As measured, ZrAl3 (I4/mmm) has a Poisson's ratio of 0.19 (single crystal). DFT (r2SCAN) gives ZrAl3 (zirconium trialuminide) (R-3m, #166) an elastic stiffness constant C33 of 221.7 GPa, an elastic stiffness constant C44 of 77.05 GPa, a highest Gamma-point phonon wavenumber of the calculated cell of 335.4 cm^-1, a polycrystalline Poisson's ratio ν (Hill average) of 0.216, an aggregate compressional wave velocity VP of 7.169 km/s and a polycrystalline transverse sound velocity of 4.313 km/s.
hybrid DFT (HSE06) gives MoZrTa2Si2 (Fmm2, #42) a calculated band gap of 0.00 eV.
DFT (LDA) gives elpasolite Rb2KGaF6 (Fm-3m, #225) (remark: doubtful: it includes the strain energy of another functional's geometry) an enthalpy of formation of -2.99 eV/atom.
DFT (PBEsol) predicts that Zr3InB (Pm-3m) has a calculated band gap of 0.00 eV.
PET-OMat-S (machine-learned potential) predicts that Co2RhAl3 (Cmmm, #65) (on the lattice of Ru2RhAl3) has a softest optical mode frequency at q = 0 (negative if unstable) of 120.3 cm^-1.
hybrid DFT (HSE06) predicts that TaRuCo (P63/mmc, #194) (-1.5% uniaxial strain along [0001]) has a volume per atom of 13.3 A^3/atom.
hybrid DFT (HSE06) gives Ag2InBSe4 (I-4, #82) an enthalpy of formation of -0.35 eV/atom.
r²SCAN+SOC predicts that Cu2ScInS3Te (P1, #1) has a volume per atom of 22.6 A^3/atom.
MACE-MPA-0 (machine-learned potential) predicts that Ti4Fe (I4/m, #87) has a VRH shear modulus G of 35.67 GPa, a modulus of elasticity (Hill average) of 98.17 GPa, an elastic stiffness constant C11 of 200.6 GPa, an elastic stiffness constant C12 of 105.2 GPa, an elastic stiffness constant C13 of 93.21 GPa and an elastic stiffness constant C33 of 204.8 GPa.
hybrid DFT (HSE06) gives Ca2HgZnSe4 (R3m, #160) a calculated min. direct gap of 1.415 eV and a harmonic mean of the directional hole effective masses of 0.343 m0.
HISS predicts that La4O (Pm-3m) (-1.6% biaxial strain in the (110) plane) has an average DOS within approximately ±0.2 eV of the Fermi level of 0.966 states/eV per atom, a strain energy of 3.743 meV/atom and a half-trace of the in-plane stress tensor (compression negative) of -1.411 GPa.
DFT (LDA) predicts that Ca3MgPAsI2 (Pm, #6) has an enthalpy of formation of -1.45 eV/atom.
When unstrained ZnO (P63mc) is measured, the highest zone-centre phonon is 551.7 cm⁻¹ (single crystal, 10 K, inelastic neutron scattering). PET-OMat-S (machine-learned potential) gives ZnO (zinc(II) oxide) (+4.5% shear strain between [1-100] and [11-20]) (remark: without LO-TO splitting) a highest optical phonon frequency at Γ of 513 cm^-1.
DFT (r2SCAN) predicts that Rh4Co (I4/m) has an average DOS within approximately ±0.2 eV of the Fermi level of 1.224 states/eV per atom, a degree of spin polarisation around EF of -1.40 % and a maximum site-projected spin moment of 2.243 Bohr magnetons.
PET-MAD-S 1.6 (machine-learned potential) predicts that Y3Sc2In2N7 (R-3m, #166) has a softest optical mode frequency at q = 0 (negative if unstable) of 62.97 cm^-1, an average lattice thermal conductivity at 300 K of 7.547 W/mK, a lattice thermal conductivity perpendicular to the c axis at 300 K of 8.304 W/mK, a lattice thermal conductivity in the c direction at 300 K of 6.032 W/mK and a directionally averaged lattice thermal conductivity at 300 K without isotope scattering of 7.550 W/mK.
DFT (LDA) gives NiZnAl4 (I41/amd, #141) an enthalpy of formation of -0.28 eV/atom.
DFT (r2SCAN) gives Sc2GaN3 (I4/mmm) (-1% biaxial strain in the (001) plane) a softest optical mode frequency at q = 0 (negative if unstable) of 70.85 cm^-1.
DFT (r2SCAN) predicts that Sr2Cu2InSi (P4mm, #99) has an average DOS within approximately ±0.2 eV of the Fermi level of 0.465 states/eV per atom, a Drude plasma energy ħω_p averaged over directions of 4.001 eV, a Drude ħω_p (ab-plane component) of 4.710 eV, an unscreened plasma frequency along c of 1.909 eV, a direction-averaged resistivity scaling figure of merit (ρ0λ) of 18.67 10⁻¹⁶ Ω m² and a resistivity–mean free path product in the basal plane of 13.41 10⁻¹⁶ Ω m².
DFT (PBEsol) predicts that V4C (I41/amd, #141) has a softest optical mode frequency at q = 0 (negative if unstable) of 77.71 cm^-1.
r²SCAN+D3(BJ)-ATM gives AsTaO4 (Cm, #8) an enthalpy of formation of -2.21 eV/atom.
CHGNet 0.3.0 (machine-learned potential) predicts that TaMo4 (I4/m) (+2.4% biaxial strain in the (001) plane) (remark: without LO-TO splitting) has a highest optical phonon frequency at Γ of 136 cm^-1.
DFT (r2SCAN) gives Rb2SeCl4Br2 (I4/mmm, #139) a ⟨ε∞⟩ of 3.591, an orientationally averaged refractive index in the long-wavelength limit of 1.895 and a Δn (ne − no) of 0.128.
DFT (PBEsol) gives Li2Mg2SbBi (P4mm) (remark: doubtful) an ε(0) of 39.0.
r²SCAN+rVV10 predicts that FrGaS2 (C2/c, #15) has a volume per atom of 31.3 A^3/atom.